DFT results

monoclinic Zr2HfSr2O8 (C2/m, #12) | rVV10 (remark: doubtful: it includes the strain energy of another functional's geometry) | ΔHf: -3.54 eV/atom
tetragonal Al2InZr (I-4m2, #119) | MACE-MPA-0 (machine-learned potential) | Hill shear modulus: 72.23 GPa | VRH Young's modulus: 173.6 GPa | elastic constant C11: 176.8 GPa | elastic constant C12: 92.60 GPa | elastic constant C13: 36.90 GPa | elastic constant C33: 189.6 GPa
L12 MnNi3 (Pm-3m), +1% uniaxial strain along [110] | PET-OMat-S (machine-learned potential) | lowest Γ-point phonon frequency excluding acoustic modes (imaginary reported as negative): 205.3 cm^-1
scheelite-type lutetium orthovanadate | r2SCAN+D3(BJ)-ATM | volume per atom: 11.2 Å^3/atom; vs lab value: LuVO4 (I41/amd): volume = 12.80 Å³/atom (298 K, diffraction)